crystal & space group & case & theory & volume [Å³ per atom] & measured \\
\hline
C20H17ClN2O4 & P1 & at 2 GPa & MACE-MPA-0+D3(BJ) (machine-learned potential) & 9.1 & C20H17ClN2O4 (P1) at ambient pressure: volume = 10.29 Å³/atom (296 K, diffraction) \\
Ca5Bi2O2 & P4/mmm & +1.2% equibiaxial strain in (001) & BLYP & 25.7 & - \\